Formula; Space group; Case; Functional; Remark; Atomic volume [Å^3/atom]; experiment
PbMg2SiSb4; I-4; +0.8% (001) biaxial strain; optB88-vdW; -; 34.1; -
B2AsN; P-4m2; +0.5% (001) biaxial strain; HISS; -; 9.4; -
magnesium gallium aluminum oxide (Mg2Ga3AlO8); R3m; -1.5% (0001) biaxial strain; PET-OMAD-S (machine-learned potential); -; 9.9; -
beta-TiAl2O5; Cmcm; -1.2% [010] uniaxial strain; r2SCAN; -; 10.1; -
NaBO2; Cmc21; +1.5% [010] uniaxial strain; LDA; doubtful: it relaxed to a cell whose proportions differ from the given one's by over 8%; 11.8; unstrained NaBO2 (R-3c): volume = 11.08 Å³/atom (diffraction)
Zn2SnGeP4; I-4; -; r2SCAN; -; 21.2; -
ordered Cs0.5K0.5Br; R-3m; 1 GPa; BLYP+D3; -; 42.4; -
potassium rhodium selenide (KRhSe2); R3m; +1.5% (0001) biaxial strain; HSE06; -; 23.3; -
ZnK2GeO4; I-4; -; vdW-DF-C09; -; 14.9; -
niobium selenide (NbSe2); C2/m; -; rVV10; -; 22.6; NbSe2 (P-6m2): volume = 22.24 Å³/atom (diffraction)
RbTaF6; Fm-3m; -; r2SCAN; -; 26.3; -
cadmium mercury zinc telluride (CdHgZn2Te4); P-42m; -; SOGGA; -; 30.6; -
niobium nickel silicide (NbNi2Si2); I4/mmm; -; PBEsol; -; 12.7; -
Mg8SeSTe6; Pm; +2% [010] uniaxial strain; PBEsol; -; 31.0; -
Sn2TeSe6; P-31m; -; PBEsol+D3(BJ); -; 24.2; -
silver lead tin chloride (Ag2PbSnCl6); R3; -; HSE06; -; 29.1; -
Nb2PtPd; P4/mmm; -; PET-OMat-S (machine-learned potential); -; 16.5; -
tungsten molybdenum tin carbide (W2MoSnC4); P3m1; -; PET-OMat-S (machine-learned potential); -; 13.6; -
Be4Se3O; P-43m; +1% uniaxial strain along [110]; N12; -; 13.6; -
Li3SO4F; P-43m; -; MS-B86bl; -; 10.6; -
TaNb2V2 intermetallic; Cmcm; -; PET-MAD-S 1.6 (machine-learned potential); -; 16.4; -
TiZr2MoN4; P3m1; -; PBEsol; -; 10.9; -
rhombohedral Al4C3; R-3m; -; r2SCAN; -; 11.4; volume = 11.42 Å³/atom (diffraction)
In2Lu2Se5S; Cm; -; PET-OMAD-S+D3(BJ) (machine-learned potential); -; 25.3; -
titanium vanadium tin oxide (TiVSn2O8); Immm; -; r²SCAN+D3(BJ)-ATM; -; 11.0; -
TiS2Br2; C2/m; -; r²SCAN+D3(BJ); -; 24.0; -
Mg4AuCu3; P4/mmm; -; PET-MAD-S 1.6 (machine-learned potential); -; 15.8; -
CoPt2; Immm; -; HSE06; doubtful: the run may have ended in a false, metastable or unconverged electronic or spin state; 14.5; -
Mg2SeTe; I-42d; -; SCAN+rVV10; -; 29.4; -
Mn2GeS4; I-42m; -; PBEsol; -; 20.6; Mn2GeS4 (Pnma): volume = 20.55 Å³/atom (diffraction)
CsNaGe2H6; Pm; -; LDA; -; 16.6; -
lanthanum rhodium indium boride (LaRh2In2B); P4/mmm; -; HSE06; -; 18.8; -